crystal & space group & case & method & volume per atom [Å3/atom] & experiment \\
\hline
trigonal Ti₃Nb₂Sb & P-3 & - & r²SCAN & 18.0 & - \\
monoclinic ScSbN & C2/m & - & r2SCAN+rVV10 & 17.6 & - \\
tetragonal Rh₂WO₆ & P4₂/mnm & - & r2SCAN+U & 10.8 & - \\
BCN & P2/m & - & r²SCAN & 5.8 & - \\
GaZr2MoN5 & P3 & - & r²SCAN & 12.4 & - \\
FeAsO3 & R-3 & - & r2SCAN+U+rVV10 & 13.4 & - \\
orthorhombic CaRu₂O₅ & Pnma & NSP calculation & r²SCAN & 11.1 & - \\
monoclinic BaCu₂NbN₃ & P2₁/c & NSP calculation & r²SCAN & 15.3 & - \\
monoclinic V₃As₂Se₃ & C2/m & - & r2SCAN+rVV10 & 17.5 & - \\
inverse spinel magnesium indium sulfide & Imma & - & r²SCAN & 22.2 & MgIn2S4 (Fd-3m): volume = 21.80 Å³/atom (diffraction) \\
monoclinic LiFeGe & P2₁/m & - & r²SCAN & 14.6 & - \\
CrNiSi & Pnma & - & r²SCAN & 12.3 & - \\
monoclinic NaTcO(AsO₄) & C2/c & - & r²SCAN & 12.3 & - \\
InGaGe2Te & Imma & - & r2SCAN+rVV10 & 27.9 & - \\
orthorhombic CsK₂LiGe₂Si₂ & Pnma & - & r²SCAN & 31.0 & - \\
triclinic Ag₅S₃ & P-1 & - & r2SCAN+rVV10 & 19.6 & - \\